First-principles data

At the LDA level, NbWMoNi [F-43m] shows a density of states N(E) averaged over approximately EF ± 0.2 eV of 1.222 states/eV per atom, a mean Fermi velocity ⟨vF⟩ of 2.657 10⁵ m/s, a Hill shear modulus of 43.94 GPa, a VRH Young's modulus of 124.9 GPa, an elastic modulus C11 of 279.8 GPa and an elastic modulus C12 of 255.4 GPa.

At the r2SCAN level, MoV₂ [Fd3̄m] (in the TaV₂ lattice) shows a density of states N(E) averaged over approximately EF ± 0.2 eV of 0.576 states/eV per atom.

According to LDA, HfWSi [P3m1] has a density of states N(E) averaged over approximately EF ± 0.2 eV of 0.465 states/eV per atom and a mean Fermi velocity ⟨vF⟩ of 3.866 10⁵ m/s.

At the PBEsol+SOC level, hcp Y [P6₃/mmc] ((112̄0)-plane biaxial strain: +1.5%) shows a density of states N(E) averaged over approximately EF ± 0.2 eV of 2.007 states/eV per atom and a mean Fermi velocity ⟨vF⟩ of 2.503 10⁵ m/s.

According to r2SCAN, NbW2 [I4/mmm] has a density of states N(E) averaged over approximately EF ± 0.2 eV of 0.376 states/eV per atom, a mean Fermi velocity ⟨vF⟩ of 8.419 10⁵ m/s, a Drude plasma energy ħω_p averaged over directions of 6.920 eV, a free-carrier plasma energy in the ab plane of 7.136 eV, a c-axis Drude plasma frequency of 6.464 eV and a mean ρ0 × λ over crystal directions of 9.721 10⁻¹⁶ Ω m².

According to revTPSS, CaMo₂As₂ [I4/mmm] has a density of states N(E) averaged over approximately EF ± 0.2 eV of 0.672 states/eV per atom.

According to optB88-vdW, Zr [Fm3̄m] has a density of states N(E) averaged over approximately EF ± 0.2 eV of 1.467 states/eV per atom and a mean Fermi velocity ⟨vF⟩ of 5.070 10⁵ m/s.

At the r2SCAN level, WMoCuAl₅ [P4/mmm] shows a density of states N(E) averaged over approximately EF ± 0.2 eV of 0.094 states/eV per atom, a Hill shear modulus of 115.0 GPa, a VRH Young's modulus of 279.4 GPa, an elastic modulus C11 of 274.3 GPa, an elastic modulus C12 of 145.0 GPa and an elastic modulus C13 of 74.93 GPa.

According to PBEsol, Al [Fm-3m] (+1.6% biaxial strain in the (111) plane) has a density of states N(E) averaged over approximately EF ± 0.2 eV of 0.397 states/eV per atom, a mean Fermi velocity ⟨vF⟩ of 14.79 10⁵ m/s, a Drude plasma energy ħω_p averaged over directions of 12.46 eV, a free-carrier plasma energy in the ab plane of 12.62 eV, a c-axis Drude plasma frequency of 12.14 eV and a mean ρ0 × λ over crystal directions of 5.020 10⁻¹⁶ Ω m². As measured, unstrained Al (Fm-3m) has a plasma energy of 15 eV, a plasma energy of 12.5 eV (Drude fit to optical data) and a product of resistivity and mean free path of 7.6 10⁻¹⁶ Ω m² (single crystal, by Fuchs' model, residual resistivity against thickness).

At the PW91 level, Zr₂TaNbN₄ [P6̄m2] shows a density of states N(E) averaged over approximately EF ± 0.2 eV of 0.406 states/eV per atom.

At the PBE level, L10 AuCu shows a density of states N(E) averaged over approximately EF ± 0.2 eV of 0.298 states/eV per atom and a mean Fermi velocity ⟨vF⟩ of 9.702 10⁵ m/s.

At the PBEsol level, PdZn [P4/mmm] (in the NiZn lattice) shows a density of states N(E) averaged over approximately EF ± 0.2 eV of 0.180 states/eV per atom, a mean Fermi velocity ⟨vF⟩ of 11.97 10⁵ m/s, a Hill shear modulus of 120.7 GPa, a VRH Young's modulus of 328.1 GPa, an elastic modulus C11 of 574.1 GPa and an elastic modulus C12 of 254.0 GPa.

According to PBEsol, TaMo₃N₄ [P6̄m2] has a density of states N(E) averaged over approximately EF ± 0.2 eV of 0.328 states/eV per atom, a Hill shear modulus of 242.0 GPa, a VRH Young's modulus of 597.2 GPa, an elastic modulus C11 of 644.0 GPa, an elastic modulus C12 of 203.9 GPa and an elastic modulus C13 of 223.0 GPa.

At the LDA level, PtRhCu₂ [I4̄m2] (in the PtAgCu₂ lattice) shows a density of states N(E) averaged over approximately EF ± 0.2 eV of 1.444 states/eV per atom, a mean Fermi velocity ⟨vF⟩ of 1.732 10⁵ m/s and a highest spin magnetic moment among all atomic sites of 0.000 μB.

According to r2SCAN, BaGe [Cmcm] has a density of states N(E) averaged over approximately EF ± 0.2 eV of 0.222 states/eV per atom, a mean Fermi velocity ⟨vF⟩ of 3.709 10⁵ m/s, a Drude plasma energy ħω_p averaged over directions of 1.823 eV and a mean ρ0 × λ over crystal directions of 72.08 10⁻¹⁶ Ω m².

At the LDA+SOC level, TiTaMoAl [P4mm] shows a density of states N(E) averaged over approximately EF ± 0.2 eV of 0.512 states/eV per atom.